compound; symmetry; system; experiment; method; remark; result
Mg3CuAl3Si2; No. 189; -; -; r²SCAN; -; net magnetic moment 0.00 μB/atom
ZrHCl2; No. 63; -; -; r²SCAN; -; "least plasma energy over polarisations 0.29 eV; share of sunlight that a flat surface absorbs 71 %; plasmonic quality −ε1/ε2 at 633 nm 0.00; reflectance at 633 nm 34 %; transmittance of daylight through a film 10 nm thick 98 %"
SrCu2As4; No. 139; -; -; r²SCAN; -; net magnetic moment 0.00 μB/atom
Zr3Zn; No. 123; -; -; r²SCAN; -; net magnetic moment 0.00 μB/atom
RaSrMg2S4; No. 8; -; -; r2SCAN+rVV10; without LO-TO splitting; highest zone-center phonon frequency 407 cm-1
SrO; No. 194; -; SrO (cubic, Fm-3m): density = 5.1 g/cm³ (298 K), cohesive energy = 5.2008 eV per atom (0 K); r2SCAN+rVV10; -; "density 5.06 g/cm³; energy above competing phases 78 meV/atom; cohesive energy 5.36 eV/atom"
ScInBr6; No. 146; -; -; G0W0 from r2SCAN; -; calculated excess of the least direct gap over the band gap by G0W0, before the exciton 0.00 eV
Li2LuCu2Si2; No. 166; -; -; r²SCAN; -; volume 15.8 Å³/atom
Sc3RuC4; No. 71; -; -; r2SCANh; -; calculated band gap 0.00 eV
Ca3AlSb3; No. 62; -; density = 4.14 g/cm³ (orthorhombic, calculated from X-ray cell); r²SCAN; -; "density 4.09 g/cm³; energy above competing phases -16 meV/atom; cohesive energy 3.52 eV/atom"
ScOCl; No. 59; temperature: 600, doping: 21; -; r²SCAN; -; "conductivity mass with 10²¹ electrons per cm³ at 600 K 2.61 mₑ; complexity factor with 10²¹ electrons per cm³ at 600 K 2.0; peak power factor with electrons at 600 K for 10 fs along the best axis 63.6 μW/(cm K²); conductivity mass with 10²¹ holes per cm³ at 600 K 3.12 mₑ; complexity factor with 10²¹ holes per cm³ at 600 K 2.5; peak power factor with holes at 600 K for 10 fs along the best axis 67.8 μW/(cm K²)"
Sr2Pb2TeBr6; Imm2; -; -; HSE06+D3; -; "calculated least direct gap 3.13 eV; density 5.96 g/cm³; energy above competing phases 43 meV/atom"
CuZnAs; F-43m; -; -; r2SCAN+rVV10; -; volume 16.4 Å³/atom
Cs2BiBr6; No. 225; -; -; r2SCAN+rVV10; -; net magnetic moment 0.00 μB/atom
IrCuBe2; No. 123; -; -; r²SCAN; -; "phonon-limited resistivity at 300 K along the best direction in r2SCAN 5.92 μΩ cm; ratio of the highest to the lowest resistivity by direction in r2SCAN 1.77; phonon-limited resistivity at 77 K by Ziman's formula in r2SCAN 0.89 μΩ cm; rise of the phonon-limited resistivity with temperature at 300 K 0.41 % per K; Drude lifetime of the electrons at 300 K in r2SCAN 14.5 fs; plasma energy in r2SCAN 6.98 eV"
ScSeBr; P21/m; -; -; HSE06+D3; -; formation energy -1.90 eV/atom
BaHg2I2; P-3m1; -; -; r2SCAN+rVV10; -; formation energy -1.07 eV/atom
Cs2U2O7; No. 12; gap: HSE06, wavelength: 589, thickness: 500; -; an independent-particle absorption spectrum (PBEsol, shifted to HSE06's gap); -; Abbe number 23.4
SrPbSn; No. 164; -; -; r2SCAN+rVV10; -; formation energy -0.55 eV/atom
Cd3(SeO3)2(SeO4); P21; -; -; r²SCAN; -; net magnetic moment 0.00 μB/atom
B2 HfPd; -; -; HfPd (Cmcm): formation enthalpy = -134.8 kJ/mol (high-temperature mixing calorimetry at 1400 K); r²SCAN; -; formation energy -0.61 eV/atom
ordered SnTe0.5Se1.5; No. 12; -; -; r2SCAN+rVV10 with independent particles and r2SCAN+rVV10's gap; -; "electronic permittivity by independent particles 12.58; spread of the onset of absorption between polarisations 0.25 eV"
CrB-type SrGe; -; -; volume = 28.46 Å³/atom (diffraction); r²SCAN; -; volume 28.8 Å³/atom
BaMg(O2)2; No. 141; -; -; r²SCAN; -; formation energy -1.65 eV/atom